Calculated properties

ScPd4ZnGa2 [I-4m2]; DFT-PBEsol; cell volume per atom: 15 Å³/atom
Mo4Cu3 [Fmmm]; DFT-r2SCAN; cell volume per atom: 14 Å³/atom
monoclinic C5H5ClIN [P2_1/m, no. 11]; HSE06+D3; cell volume per atom: 14 Å³/atom [experimental value: volume 14.63 Å³/atom (295 K, diffraction)]
orthorhombic Lu4CSe3 [Cmmm, no. 65]; DFT-r2SCAN; cell volume per atom: 21 Å³/atom
orthorhombic ordered HgSe0.125Te0.875 [Pmm2, no. 25]; DFT-PBEsol; cell volume per atom: 34 Å³/atom
cubic TaCo2 [Fd-3m, no. 227], (001)-plane biaxial strain: +1.5%; DFT-r2SCAN (remark: doubtful); cell volume per atom: 13 Å³/atom [experimental value: unstrained TaCo2 (Fd-3m): volume 12.59 Å³/atom (diffraction)]
rhombohedral ordered Si2.5Ge1.5C [R3m, no. 160]; DFT-PBEsol; cell volume per atom: 16 Å³/atom
Ti2CoAl3 [Cmmm]; DFT (LDA) (remark: doubtful); cell volume per atom: 14 Å³/atom
trigonal W3TiS7Te [P3m1, no. 156]; r2SCAN+D3(BJ); cell volume per atom: 19 Å³/atom
rhombohedral Mg2RhCuO6 [R3, no. 146], +1% axial strain in the [11-20] direction; DFT-PBEsol; cell volume per atom: 10 Å³/atom
rhombohedral C5As4 [R3c, no. 161], under 6 GPa; r2SCAN+rVV10; cell volume per atom: 13 Å³/atom
trigonal Mg2VO3 [P-3m1, no. 164]; rSCAN (remark: doubtful: a missing or small moment may come from starting with too little spin, or none); cell volume per atom: 9 Å³/atom